DFT results

| formula | symmetry | system | experimental value | theory | remark | calculated smallest direct gap [eV] |
|---|---|---|---|---|---|---|
| Zn2MoO4(SeO3) | #4 | on the r2SCAN structure | - | HSE06 with spin-orbit coupling | - | 5.30 |
| gadolinium scandium oxide (GdScO3) | #62 | - | - | optB86b-vdW | - | 3.31 |
| CsGeI3 | #160 | on the r2SCAN+rVV10 structure | band gap 1.53 eV | r2SCANh | - | 1.14 |
| iridium sulfide (Ir2S3) | #60 | - | - | vdW-DF2 | - | 0.57 |
| chalcopyrite AgGaTe2 | - | - | band gap 1.32 eV | r2SCAN+rVV10 | - | 0.78 |
| vacancy-ordered double perovskite Rb2TeBr6 | #225 | - | - | LAK | - | 2.37 |
| ilmenite FeTiO3 | - | on the r2SCAN+U structure | - | HISS | - | 3.69 |
| M'-YTaO4 | #13 | - | YTaO4 (C2/c): optical gap 5.0 eV (single crystal, absorption edge from Tauc plots of polarized transmittance) | DFT (PBE) | - | 4.42 |
| TlAsSe2 | #14 | on the r2SCAN+rVV10 structure | - | B3LYP | it relaxed far from the starting structure | 1.90 |
| FeTe2O5Br | P21/c | - | - | HSEsol | - | 2.90 |
| intermetallic FeGa3 | #136 | on the r2SCAN structure | - | DD-RSH-CAM with spin-orbit coupling | - | 0.76 |
| Li2MoO3(TeO3) | #14 | on the r2SCAN structure | - | TASK | - | 3.86 |
| jeppeite (K2Ti6O13) | #12 | - | band gap 3.5 eV (powder) | HSE06 hybrid DFT | - | 4.62 |
| tin fluoride (SnF4) | #139 | - | - | DFT-LDA | - | 3.55 |
| Ba3P3O10Cl | #29 | on the r2SCAN structure | - | HISS | - | 7.93 |
| α-Al2O3 | - | - | band gap 8.7 eV (α, single crystal) | HSEsol | - | 8.29 |